Computed values

BaMgS$_2$O$_8$ in R$\bar{3}$, neutral Ba vacancy ($\mathrm{V_{Ba}}$), 48-atom cell, μ$_i$ = μ$_i$(pure element) by DFT (PBEsol) => defect formation enthalpy ΔH$_f$ 10.97 eV
WTiMo₂S₈ in Pmm2, neutral native molybdenum interstitial, 24-atom supercell by r2SCAN+D3(BJ) (remark: doubtful: the cells may differ in a second way, such as a distortion that only some of them made, so their differences needn't come from the stated change) => electronic DOS in a window of about ±0.4 eV centered on the Fermi energy 0.296 states/eV per atom
MgZrCo$_2$ in Fm$\bar{3}$m, neutral Mg on the Zr site ($\mathrm{Mg_{Zr}}$), supercell of 32 atoms by DFT (PBEsol) => mean radial shift ⟨Δr⟩ of the defect's first neighbours (negative if inward) 0.012 Å, largest host-atom relaxation distance 0.037 Å
ScHf$_2$Fe$_9$ in R$\bar{3}$m by DFT (PBEsol) (remark: doubtful: it relaxed to a cell whose proportions differ from the given one's by over 8%) => electronic DOS in a window of about ±0.4 eV centered on the Fermi energy 1.042 states/eV per atom, degree of spin polarisation around E$_F$ -6.09 %, largest local magnetic moment (spin contribution) 1.834 μB
HfTaSi in I4/mmm, (001) surface, 21.7 Å film by r2SCAN+rVV10 => electronic DOS in a window of about ±0.2 eV centered on the Fermi energy 0.504 states/eV per atom
CuAsSe2 in Pna21, (100) surface, 11.4 Å film by HISS (remark: doubtful: the cell's symmetry or starting geometry may have kept it from a lower structure) => electron affinity 4.49 eV
Ag5Sn in Cmmm by r2SCAN meta-GGA => lattice constant a 4.272 Å, unit cell dimension b 12.04 Å, length of lattice vector c 4.271 Å, ρ$_{calc}$ 9.949 g cm⁻³, mean nearest-neighbor separation 2.900 Å, shortest nearest-neighbor distance 2.871 Å
cubic BaSnO3 in Pm-3m, Mg substituting for Sn, 1 in 8 by MS0 (remark: doubtful: it includes the strain energy of another functional's geometry) => substitutional energy 1.66 eV
α-cristobalite SiO$_2$ in P4$_1$2$_1$2 by GW (G₀W₀@r2SCAN) => calculated E$_g$^dir 8.723 eV [expt.: SiO2 (P42/mnm): optical gap 8.75 eV (single crystal, 290 K, optical absorption threshold)]
Mo$_3$RuCo$_2$Si$_3$ in P3m1, (11$\bar{2}$0) surface, film 3.9 angstroms in thickness by DFT (PBEsol) => work function φ 4.51 eV
ZrIr$_2$Zn in Fm$\bar{3}$m, (110) surface, film 6.6 angstroms in thickness by HSE06 hybrid DFT => calculated band gap 0.00 eV
ordered Mg$_{0.2}$Hg$_{0.6}$Zn$_{0.2}$Te in R3m, (11$\bar{2}$0) surface, film 9.1 angstroms in thickness by WC => E$_{vac}$ − E$_{VBM}$ 5.22 eV
ScGaAlN$_3$ in Cmc2$_1$, neutral Sc vacancy ($\mathrm{V_{Sc}}$), supercell of 24 atoms by mBEEF => total spin moment per cell 3 μB, largest local magnetic moment (spin contribution) 0.780 μB
Ca$_2$Cu$_3$ZnGa$_4$ in P$\bar{4}$m2, neutral Ca on the Ga site ($\mathrm{Ca_{Ga}}$) (site 2 of 3), 30-atom cell, μ$_i$ = μ$_i$(pure element) by r2SCAN meta-GGA => defect formation enthalpy ΔH$_f$ 1.28 eV
NiYb in Pnma, (010) surface, film 5.8 angstroms in thickness by r2SCAN meta-GGA => E$_{surf}$ 1.21 J/m2
YRu$_2$CP in Cmcm by r2SCAN meta-GGA => ΔE$_f$ -0.81 eV atom⁻¹
W2RuPt in I4/mmm, (100) surface, 3.9 Å film by r2SCAN meta-GGA => electronic DOS in a window of about ±0.2 eV centered on the Fermi energy 0.751 states/eV per atom
La2Ni2SbP in P-6m2, Au substituting for Ni (next to 3 Sb), 1 in 8 by HSE06 hybrid DFT (remark: doubtful: it includes the strain energy of another functional's geometry) => substitutional energy 0.32 eV
BaSi$_2$ in P6/mmm, Ba-site Cs ($\mathrm{Cs_{Ba}}$), 12.5% Cs doping by rev-vdW-DF2 => electronic DOS in a window of about ±0.4 eV centered on the Fermi energy 0.480 states/eV per atom
ordered Cd$_{0.8}$Zn$_{0.2}$S in I$\bar{4}$, S-site As ($\mathrm{As_{S}}$) (next to 4 Cd), 1 of 15 replaced by optPBE-vdW => total spin moment per cell 0.968 μB, largest local magnetic moment (spin contribution) 0.222 μB
Hf5NbN6 in R32 by r2SCAN+SOC => ΔE$_f$ -1.76 eV atom⁻¹
Sc6ZnTe2 in P-62m, (10-10) surface, 13.3 Å film by HSE06 hybrid DFT => work function φ 3.36 eV
Ca$_2$Pd$_2$Cu in Immm by WC => electronic DOS in a window of about ±0.2 eV centered on the Fermi energy 0.342 states/eV per atom
Ni$_4$Cu$_4$Zn in I4/mmm, (001) surface, film 7.1 angstroms in thickness by DFT (PBEsol) => work function φ 4.92 eV